Computed values

| Formula | Symmetry | Theory | Remark | Calculated band gap [eV] | expt. |
|---|---|---|---|---|---|
| CaEuTbNbO6 | No. 2 | HSE06 | 4f levels left out | 1.4 | - |
| LaPdBi | No. 216 | r2SCAN | - | 0.4 | band gap = 0.05 eV (polycrystal, thermal activation of resistivity above room temperature) |
| CaSn4Te5 | Immm | HSE06 | - | 0.6 | - |
| Ga3AlN4 | No. 156 | r2SCAN | - | 2.8 | Al0.25Ga0.75N (alloy): optical gap = 4.2 eV (film, nanostructure, 10 K, approximate absorption edge, waveguide layer in GaN quantum dot heterostructure, photoluminescence excitation) |
| LiTaTeO6 | No. 163 | HSE06 | - | 4.0 | - |
| HfRu6P4 | No. 187 | r2SCAN | - | 0.0 | - |
| BiSbSeBr | R-3m | HSE06 | - | 0.1 | - |
| Ag2MgSiTe4 | No. 82 | r²SCANh | - | 1.9 | - |
| YInSe3 | No. 160 | HSE06 | - | 1.5 | - |
| AgInGeSe4 | No. 82 | G0W0 with spin-orbit coupling | - | 2.0 | AgInGeSe4 (tetragonal): band gap = 1.58 eV |
| Pb2HfZrO6 | No. 8 | G0W0 with spin-orbit coupling | - | 3.8 | - |
| SrV2O5 | No. 59 | HSE06 | - | 3.3 | - |
| NaSbS2 (sodium antimony disulfide) | No. 12 | r²SCAN+rVV10 | - | 0.5 | NaSbS2 (C2/c): optical gap = 1.73 eV (at room temperature, by diffuse reflectance, on a powder) |
| AgI4 | No. 1 | HSE06 | - | 1.7 | - |
| NiTa8C4S8 | No. 164 | r2SCAN | - | 0.0 | - |
| SrZnOTe | No. 186 | HSE06 | - | 2.9 | - |
| Sn(SeO3)2 | P21/c | HSE06 | - | 5.3 | - |
| InAlTe3 | No. 9 | HSEsol | - | 1.6 | - |
| Sc3GaO6 | No. 36 | r2SCAN | - | 4.6 | - |
| AgHg2AlS4 | No. 121 | HSE06 | - | 1.6 | - |
| GdHIF | R-3m | HSE06 | - | 4.4 | - |
| KNa2Sb | Fm-3m | r2SCAN | - | 1.4 | band gap = 1.0 eV (cubic, p-type photocathode) |
| Ca5Bi3O | No. 69 | HSE06 | - | 0.0 | - |
| spinel CuRh2Se4 | - | r²SCAN+rVV10 | - | 0.0 | band gap = 0 eV (spinel, a metal, no gap) |